Simulation summary

formula & symmetry & case & method & remark & result & experimental value \\
\hline
AlTaO4 & Cmmm & on the lattice of GaTaO4 & HSE06 & - & theoretical E$_{g}$ 3.47 eV & - \\
Mg$_{2}$HfTiO$_{6}$ & R3 & - & SevenNet-l3i5 (machine-learned potential) & - & atomic volume 11.0 Å³/atom & - \\
Li$_{2}$HgSnSeTe$_{3}$ & Cm & +2.4% uniaxial strain along [010], other dimensions held & GW (G0W0 from r²SCAN) & - & theoretical minimum direct energy gap 1.376 eV & - \\
GeTe$_{2}$ & P-3m1 & - & SevenNet-l3i5 (machine-learned potential) & - & min. optical phonon freq. at Γ (imag. as negative) 37.31 cm⁻¹ & - \\
Mg2AlGa3O8 & R-3m & +1.5% shear strain between [11-20] and [1-100] & PET-MAD-S 1.6 (machine-learned potential) & - & total energy per atom referenced to zero strain 0.704 meV per atom; shear stress τ 1.475 GPa & - \\
Ba2Mg4P2SbAs & I4mm & - & PBEsol & - & formation energy from the elements -0.82 eV/atom & - \\
LaAuGa$_{6}$ & P4/mmm & - & HSE06 & - & atomic volume 19.9 Å³/atom & - \\
Ga3AlN2As2 & P3m1 & - & r2SCAN & - & formation energy from the elements -0.31 eV/atom & - \\
KNaNb$_{2}$O$_{6}$ & Pm & -1.5% biaxial strain in the (001) plane & r2SCAN & - & out-of-plane strain ε$_{⊥}$ for the (001) orientation 2.246 % & - \\
VRuPtPd & Pmmm & - & TM & - & atomic volume 14.0 Å³/atom & - \\
LuZn2In & Fm-3m & - & LDA & - & min. optical phonon freq. at Γ (imag. as negative) 118.6 cm⁻¹ & - \\
RbIO$_{3}$ & R3m & - & SCAN+rVV10 & - & theoretical E$_{g}$ 2.76 eV & band gap = 4.0 eV (powder) \\
MgZn$_{2}$As$_{2}$ & P-3m1 & - & SevenNet-l3i5 (machine-learned potential) & - & formation energy from the elements -0.33 eV/atom & - \\
Pt$_{4}$GaSi & P4/mmm & - & HSE06 & - & min. optical phonon freq. at Γ (imag. as negative) 93.44 cm⁻¹ & - \\
NaLuS$_{2}$ & R-3m & +3% biaxial strain in the (0001) plane, other dimensions held & HSE06 & - & theoretical E$_{g}$ 3.52 eV & - \\
Ag4CuAu3Sb4 & I-42m & - & PBEsol & - & B$_{0}$ 94 GPa & - \\
LaAlO$_{3}$ & Imma & - & PBEsol & - & formation energy from the elements -3.40 eV/atom & LaAlO3 (perovskite, R-3c): formation enthalpy = -1801.6 kJ/mol, or -3.7345 eV/atom (298 K) \\
RbHgGaF$_{6}$ & P312 & - & HISS+SOC & doubtful & hole effective mass m$_{h}$* harmonically averaged over directions 4.775 mₑ & - \\
Li$_{2}$InGaTe$_{4}$ & I-42m & - & r2SCAN & - & atomic volume 31.3 Å³/atom & - \\
RbRhS$_{2}$ & P-3m1 & - & r2SCAN & - & min. optical phonon freq. at Γ (imag. as negative) 75.81 cm⁻¹; average high-frequency dielectric constant 8.499; long-wavelength index of refraction (isotropic average) 2.915 & - \\
Ga3Al3TeSe2S3 & P31m & -2% biaxial strain in the (0001) plane & LDA & - & atomic volume 22.8 Å³/atom & - \\
Rh2Al3 & P-3m1 & - & r²SCAN+rVV10 & - & mean density of states in a window of roughly ±0.2 eV centred on E$_{F}$ 0.548 states/eV per atom & - \\
K2TaRuO6 & Fm-3m & - & PBEsol & not the ground state & mean density of states in a window of roughly ±0.2 eV centred on E$_{F}$ 0.445 states/eV per atom; spin polarization ratio near the Fermi energy 22.29 %; highest spin magnetic moment among all atomic sites 0.829 Bohr magnetons & - \\
TiNbPtAl$_{3}$ & Amm2 & - & PBEsol & - & atomic volume 15.4 Å³/atom & - \\
IrPtGe & F-43m & - & MS1 & - & formation energy from the elements -0.29 eV/atom & - \\
CdZn3S4 & R3m & at 3 GPa & r2SCAN & - & atomic volume 20.2 Å³/atom & - \\
Ta2NiAl3 & P63/mmc & at 10 GPa & PBEsol & - & mean density of states in a window of roughly ±0.4 eV centred on E$_{F}$ 0.418 states/eV per atom & - \\
Pd$_{2}$InGaSn$_{2}$ & P-4m2 & - & HSE06 & - & theoretical E$_{g}$ 0.00 eV & - \\
Cd6SeS5 & P-62m & - & PBEsol & - & m$_{e}$* 0.09 mₑ & - \\
SrLa$_{2}$Se$_{4}$ & Fd-3m & - & PBEsol & - & min. optical phonon freq. at Γ (imag. as negative) 30.89 cm⁻¹; average high-frequency dielectric constant 5.455; long-wavelength index of refraction (isotropic average) 2.336; birefringence (n$_{e}$ − n$_{o}$) 0.000 & - \\
BaV$_{2}$PdO$_{8}$ & P-3 & -1% biaxial strain in the (11-20) plane & DD-RSH-CAM & - & theoretical minimum direct energy gap 4.568 eV & - \\
SnHfO$_{3}$ & R3m & -4.5% biaxial strain in the (0001) plane & r2SCAN & - & atomic volume 13.7 Å³/atom & - \\